DFT results

DFT (PBEsol) run on ordered Mg₀.₅Zn₀.₅Cu (Fm3̄m, cubic), on the lattice of MgAg2Zn finished: DOS within ~0.2 eV of EF = 0.295 states/eV per atom, average Fermi velocity = 11.82 10⁵ m/s, G_Hill = 9.49 GPa, Hill Young's modulus EH = 26.22 GPa, stiffness matrix element C11 = 44.62 GPa, stiffness matrix element C12 = 33.18 GPa
PBEsol+D3(BJ) run on Cd₂MgTe₃ (Pm, monoclinic) finished: E_f = -0.39 eV atom⁻¹
r2SCAN meta-GGA run on BiSr₂O₂ (I4/mmm, tetragonal) finished: E_f = -1.75 eV atom⁻¹
DFT-LDA run on 3C-aluminum nitride, at 1.5 GPa finished: calculated Eg = 3.23 eV [experimental value: AlN (zincblende, F-43m) at ambient pressure: band gap = 5.4 eV (indirect)]
mBJ run on AgCaSeCl (R3̄m, rhombohedral) finished: hole effective mass (harmonic mean over directions) = 1.106 m_e
DFT (PBEsol) run on NbN₂F₄ (P1̄, triclinic) finished: calculated Eg = 0.00 eV
HISS run on LaCsS₂ (P6₃/mmc, hexagonal) finished: V/N = 32.4 Å³ per atom
PET-MAD-S 1.6 (machine-learned potential) run on ordered Sn₀.₁Ge₀.₃Si₀.₆ (I4̄m2, tetragonal), -3% uniaxial strain along [110] (remark: without LO-TO splitting) finished: highest Γ-point phonon frequency = 481 cm⁻¹
EAM (force field) run on Pt5Al3 (Cmmm) (remark: doubtful: it relaxed to a cell whose proportions differ from the given one's by over 8%) finished: V/N = 15.1 Å³ per atom
MACE-MPA-0 (machine-learned potential) run on TaZrHf₂N₄ (P3m1, trigonal) finished: bulk modulus B0 = 282 GPa
r2SCAN+D3(BJ)-ATM run on GaAg₂LaS₄ (I4̄, tetragonal) finished: hole effective mass (harmonic mean over directions) = 1.661 m_e
SevenNet-l3i5 (machine-learned potential) run on IrCdF₆ (R3̄, rhombohedral) finished: G_Hill = 8.17 GPa, Hill Young's modulus EH = 20.92 GPa, stiffness matrix element C11 = 22.99 GPa, stiffness matrix element C12 = 4.82 GPa, stiffness matrix element C13 = 16.81 GPa, stiffness matrix element C33 = 41.07 GPa
DFT (PBEsol) run on MoCo2 (Cmcm), at 10 GPa finished: V/N = 11.3 Å³ per atom
GFN1-xTB (tight binding) run on AgCu₇ (Fm3̄m, cubic) finished: G_Hill = 23.41 GPa, Hill Young's modulus EH = 64.13 GPa, stiffness matrix element C11 = 102.0 GPa, stiffness matrix element C12 = 72.13 GPa, stiffness matrix element C44 = 31.60 GPa, νH = 0.370
PET-MAD-S 1.6 (machine-learned potential) run on Hg₄CdS₃Te₂ (R3m, rhombohedral) finished: stiffness matrix element C44 = 10.83 GPa, νH = 0.360, polycrystalline longitudinal sound velocity = 2.997 km s⁻¹, transverse acoustic velocity vT in polycrystalline form = 1.402 km s⁻¹, elastic Debye temperature θD = 151.9 K
DFT (PBEsol) run on scheelite-type lutetium orthovanadate (I4₁/a, tetragonal), +0.5% biaxial strain in the (110) plane (remark: without LO-TO splitting) finished: highest Γ-point phonon frequency = 827 cm⁻¹ [experimental value: unstrained LuVO4 (I41/a): highest zone-centre phonon = 830 cm⁻¹ (Raman)]
r2SCAN+SOC run on In₂CuAgTe₄ (I4̄, tetragonal), at 4 GPa finished: V/N = 29.9 Å³ per atom
r2SCAN meta-GGA run on Ti2Cu3 (C2/m) finished: V/N = 13.6 Å³ per atom [experimental value: Ti2Cu3 (I4/mmm): volume = 13.77 Å³/atom (diffraction)]
DFT-LDA run on BiCr₂AgBr₈ (I422, tetragonal) (remark: not the ground state) finished: largest local spin magnetic moment μ_spin = 3.393 μB
SevenNet-0+D3(BJ) (machine-learned potential) run on Bi₂GaInS₂ (Cm, monoclinic), +1.12% shear strain between [001] and [010] finished: lowest optical-branch frequency at the BZ center (negative for an imaginary mode) = 23.08 cm⁻¹
DFT-LDA run on NaScH4 (Cmcm) (remark: doubtful: it relaxed to a cell whose proportions differ from the given one's by over 8%) finished: hole effective mass (harmonic mean over directions) = 0.827 m_e
DFT (PBEsol) run on RhHf (Cmcm, orthorhombic) finished: DOS within ~0.2 eV of EF = 0.579 states/eV per atom, average Fermi velocity = 4.296 10⁵ m/s, free-carrier plasma energy averaged over all directions = 4.302 eV, directionally averaged resistivity–mean free path product = 13.14 10⁻¹⁶ Ω m²
r2SCAN meta-GGA run on LiNaSe (F4̄3m, cubic) finished: hole effective mass (harmonic mean over directions) = 0.783 m_e
HSE06 hybrid DFT run on ZrAl7 (Fm-3m) finished: V/N = 17.0 Å³ per atom